First-principles data

| compound | symmetry | case | theory | remark | result | observed |
|---|---|---|---|---|---|---|
| monoclinic zinc tungstate | - | -0.5% biaxial strain in the (001) plane | HSE06@PBE | - | calculated minimum vertical band gap 4.702 eV | - |
| hexagonal gallium(III) nitride | - | - | PET-MAD-S 1.6 (machine-learned potential) | without LO-TO splitting | highest Γ-point phonon frequency 683 cm⁻¹ | highest zone-centre phonon 692 cm⁻¹ (300 K, inelastic x-ray scattering) |
| orthorhombic HfZr2TiN4 | Pmm2 | +0.75% uniaxial strain along [100] | PBE | - | volume per atom 11.5 A^3/atom | - |
| GeIn2S2Te2 | Imm2 | - | r2SCAN+rVV10 | - | density of states N(E) averaged over approximately EF ± 0.2 eV 0.242 states/eV per atom | - |
| monoclinic ordered W0.6Mo0.4Si2 | C2/m | - | PBEsol | - | calculated band gap 0.00 eV | - |
| orthorhombic yttrium orthoaluminate | Imma | - | PBEsol0 | - | calculated band gap 6.70 eV | - |
| L12 NbRu3 | - | - | PBE | - | elastic modulus C44 174.0 GPa; Poisson's ratio from the Hill-averaged bulk and shear moduli 0.295; polycrystalline longitudinal sound velocity 6.363 km s⁻¹; vt (polycrystal) 3.430 km s⁻¹; θD^el 464.2 K | - |
| VTiCN | R3m | -1.5% uniaxial strain along [0001], other dimensions held | LDA | - | average nearest-neighbor distance 2.048 Å; smallest first-neighbour distance of carbon 2.028 Å; first-shell C bond distance (max.) 2.076 Å | - |
| monoclinic Ge2SiN4 | P21/m | +2% uniaxial strain along [100], other dimensions held | PBEsol | - | E_strained − E_unstrained 4.138 meV atom⁻¹; uniaxial stress (tension positive) 6.298 GPa | - |
| AgCo2AlO4 | C2/m | - | PBEsol | - | ⟨dNN⟩ (Ag site, 2-fold coordination) 2.082 Å | - |
| trigonal Zn6SSe2Te3 | P3m1 | - | PBEsol | - | volume per atom 24.6 A^3/atom | - |
| monoclinic Hf3Si3N8 | C2 | - | MACE-MPA-0 (machine-learned potential) | without LO-TO splitting | highest Γ-point phonon frequency 856 cm⁻¹ | - |
| monoclinic ZrWSe4 | P2/m | - | optB88-vdW | - | ΔEf -0.79 eV atom⁻¹ | - |
| monoclinic HfWO5 | Pm | - | PBE | - | ΔEf -2.72 eV atom⁻¹ | - |
| Janus SnSSe | - | - | r2SCAN+D3(BJ) | - | calculated band gap 1.24 eV | SnSSe (alloy, P-3m1): band gap 1.59 eV (nanostructure, diffuse reflectance) |
| monoclinic GeSi2N4 | Cc | -0.5% uniaxial strain along [010] | PBE | - | E_strained − E_unstrained 0.299 meV atom⁻¹; uniaxial stress (tension positive) -1.724 GPa | - |
| δ-TaN | Fm-3m | - | r2SCAN | - | volume per atom 10.7 A^3/atom | TaN (P6/mmm): volume 11.31 Å³/atom (diffraction) |
| HfGeZr2Se8 | P-42m | - | SevenNet-l3i5 (machine-learned potential) | - | Voigt–Reuss–Hill shear modulus 12.90 GPa; isotropic Young's modulus in the Voigt–Reuss–Hill (VRH) scheme 36.74 GPa; elastic modulus C11 104.2 GPa; elastic modulus C12 70.05 GPa; elastic modulus C13 66.07 GPa; elastic modulus C33 111.3 GPa | - |
| rhombohedral TaWCN | R3m | - | PBE | - | ΔEf -0.33 eV atom⁻¹ | - |
| hexagonal molybdenum phosphide | P63/mmc | - | SevenNet-l3i5 (machine-learned potential) | without LO-TO splitting | highest Γ-point phonon frequency 404 cm⁻¹ | MoP (P-6m2): highest zone-centre phonon 409 cm⁻¹ (single crystal, Raman at room temperature) |
| zinc-blende silicon carbide | - | - | WC | - | CBM effective mass 0.28 m_0 | electron mass 0.31 m_e (zincblende) |
| B2 TiAl | Pm-3m | - | TPSS | - | density of states N(E) averaged over approximately EF ± 0.2 eV 1.084 states/eV per atom; ⟨vF⟩ 2.827 10⁵ m/s | - |
| Sn7Si | Cm | - | LDA | doubtful: it includes the strain energy of another functional's geometry | ΔEf 0.08 eV atom⁻¹ | - |
| 1T-SnSe2 | P-3m1 | +1.5% biaxial strain in the (0001) plane | PBE+D3(BJ) | - | lattice parameter a 3.899 Å; c-axis length 5.896 Å; mass per unit volume 5.918 g/cm³; average nearest-neighbor distance 2.747 Å; smallest first-neighbour distance of selenium 2.747 Å; first-shell Se bond distance (max.) 2.747 Å | unstrained SnSe2 (P-3m1): a = 3.81, c = 6.14 Å (single crystal); unstrained SnSe2 (trigonal, P-3m1): density 6.01 g/cm³ |
| CoZnOS | P3m1 | -2.4% biaxial strain in the (0001) plane | PBEsol | - | lattice parameter a 3.356 Å; c-axis length 5.807 Å; mass per unit volume 5.052 g/cm³; average nearest-neighbor distance 2.027 Å; smallest first-neighbour distance of sulfur 2.218 Å; first-shell S bond distance (max.) 2.241 Å | - |
| Eu2Ni12P7 | P-6 | - | PBE+U | - | volume per atom 12.8 A^3/atom | - |
| hexagonal Na6SbBi | P-6m2 | +1% uniaxial strain along [0001] | PBEsol | - | lowest zone-center optical phonon frequency (negative if imaginary) 39.45 cm⁻¹ | - |
| InGaP2 | P3m1 | - | LDA | - | mass per unit volume 4.611 g/cm³; average nearest-neighbor distance 2.392 Å; lattice parameter a 3.969 Å; c-axis length 19.52 Å; ⟨dNN⟩ (P site, 4-fold coordination) 2.435 Å | - |
| tetragonal Ag2NiGeTe4 | I-42m | - | PET-OMat-S (machine-learned potential) | - | ΔEf 0.10 eV atom⁻¹ | - |
| monoclinic cadmium metastannate | C2/m | - | PBEsol | - | volume per atom 13.6 A^3/atom | - |
| orthorhombic HfTi3Se5O3 | Pmm2 | at 3 GPa | PBEsol | - | volume per atom 18.1 A^3/atom | - |
| wurtzite GaSb | P63mc | - | r2SCAN | without LO-TO splitting | highest Γ-point phonon frequency 225 cm⁻¹ | GaSb (F-43m): highest zone-centre phonon 226 cm⁻¹ (by Raman scattering, on a bulk sample) |